Simulation summary

Crystal & Space group & Case & observed & Method & Remark & Result \\
\hline
CdHg$_4$S$_2$Se$_3$ & Imm2, No. 44 & (100) slab, 6.4 Å film & - & BEEF-vdW & - & E$_{vac}$ − E$_{CBM}$ 4.85 eV \\
Ag$_8$SeTe$_3$ & P1, No. 1 & Br-on-Te substitution (Br$_{\mathrm{Te}}$) (site 1 of 3), 1 in 6 & - & hybrid DFT (HSE06) & - & computed occupied-unoccupied gap 0.000 eV \\
Cu$_2$TaNb$_3$Sb$_6$ & Fmm2, No. 42 & - & - & DFT (r2SCAN) & - & volume 19.8 Å^3/atom \\
NaOsO3 & Pnma & - & - & DFT-PBEsol & - & volume 10.7 Å^3/atom \\
IrCo$_7$ & R$\bar{3}$m, No. 166 & (11$\bar{2}$0) slab, 3.8 Å film & - & DFT (r2SCAN) & doubtful: the cell isn't fully relaxed & computed energy gap 0.00 eV \\
PdPt$_{11}$Te$_6$ & P1, No. 1 & close pair & - & DFT (r2SCAN) & doubtful: the cells may differ in a second way, such as a distortion that only some of them made, so their differences needn't come from the stated change & E(pair) − E(isolated defects) 0.200 eV \\
CoPtGe$_2$ & P2$_1$/m, No. 11 & Au-on-Co substitution (Au$_{\mathrm{Co}}$), 1 in 8 & - & hybrid DFT (HSE06) & - & average DOS within approximately ±0.4 eV of the Fermi level 0.179 states/eV per atom \\
BaAuO2 & C2/m & (110) surface, 20.6 Å film & - & DFT (r2SCAN) & - & computed energy gap 0.00 eV \\
Ti$_4$Mo$_4$C$_3$N$_5$ & P3m1, No. 156 & - & - & MACE-MPA-0 (machine-learned potential) & - & elastic stiffness constant C$_{44}$ 107.7 GPa; Poisson's ratio (Voigt–Reuss–Hill average) 0.323 \\
AsSCl & P3m1, No. 156 & - & - & rVV10 & - & volume 23.1 Å^3/atom \\
TaNbMoP$_3$ & Amm2, No. 38 & (010) slab, 9.8 Å film & - & hybrid DFT (HSE06) & - & computed energy gap 0.00 eV \\
LaNbO$_4$ & Cmc2$_1$, No. 36 & - & LaNbO4 (monoclinic fergusonite, C2/c): band gap = 4.35 eV (powder, UV-vis diffuse reflectance) & hybrid DFT (HSE06) & - & computed smallest direct gap 4.793 eV \\
In$_8$N$_4$P$_2$SbAs & Cm, No. 8 & - & - & hybrid DFT (HSE06) & doubtful: it includes the strain energy of another functional's geometry & E$_{form}$ 0.15 eV atom⁻¹ \\
Hf$_3$S$_2$SeTe$_3$ & Cm, No. 8 & neutral Te-on-S antisite (Te$_{\mathrm{S}}$) (site 2 of 2), 27-atom cell, from the pure elements & - & DFT (r2SCAN) & doubtful: it includes the strain energy of another functional's geometry & defect formation enthalpy ΔH$_f$ 1.31 eV \\
CdZn$_2$S$_3$ & Imm2, No. 44 & Ag-on-Cd substitution (Ag$_{\mathrm{Cd}}$), 1 in 5 & - & hybrid DFT (HSE06) & - & computed largest energy gap near the Fermi level 2.551 eV; computed occupied-unoccupied gap 0.000 eV \\
NbCrN & P4/nmm, No. 129 & Se-on-N substitution (Se$_{\mathrm{N}}$), 1 in 8 & - & vdW-DF3-opt1 & - & average DOS within approximately ±0.4 eV of the Fermi level 0.454 states/eV per atom \\
Zr$_3$RhN & - & (110) slab, about 9 Å thick (on the ordered crystal's own axes) & - & MS0 & - & electron work function 3.24 eV \\
Na$_2$Li$_2$HfO$_4$ & C2/m, No. 12 & (001) slab, 18.4 Å film & - & SevenNet-l3i5+D3(BJ) (machine-learned potential) & - & surface energy σ 0.78 J m⁻² \\
EuHgPb & P6$_3$mc, No. 186 & (10$\bar{1}$0) slab, 17.2 Å film & - & DFT-PBEsol & - & surface energy σ 0.87 J m⁻² \\
triclinic NbS$_3$ & - & 2D sheet, 2 layers & - & HSE06+D3 & - & VBM depth below vacuum 5.37 eV \\
Cs$_2$Po$_5$ & C2/m, No. 12 & (001) slab, 5.3 Å film & - & hybrid DFT (HSE06) & - & VBM depth below vacuum 3.59 eV \\
Mg$_2$Y$_3$Sc & P4/mmm, No. 123 & neutral Sc-on-Mg antisite (Sc$_{\mathrm{Mg}}$), 54-atom cell, from the pure elements & - & r2SCAN+rVV10 & - & defect formation enthalpy ΔH$_f$ 0.45 eV \\
CaCu$_4$Zn$_4$ & I4/m, No. 87 & (101) slab, 11.4 Å film & - & DFT (r2SCAN) & - & average DOS within approximately ±0.2 eV of the Fermi level 0.422 states/eV per atom \\
In$_2$TeMoO$_8$ & Cmmm, No. 65 & - & - & DFT-PBEsol & - & Voigt–Reuss–Hill shear modulus 72.56 GPa; polycrystalline Young's modulus (Hill) 188.4 GPa; Poisson's ratio (Voigt–Reuss–Hill average) 0.298; longitudinal wave speed c$_L$ in a polycrystal 6.273 km s⁻¹; transverse wave speed c$_T$ in a polycrystalline solid 3.364 km s⁻¹; elastic Debye temperature θ$_D$ 481.4 K \\